Calculated properties

2H-GaSb, biaxially strained by +2% in the (10-10) plane
functional: PBEsol+D3(BJ)
calculated E_g: 0.00 eV
lab value: GaSb (P63mc): band gap = 0.84 eV (nanostructure, monochromated valence EELS onset)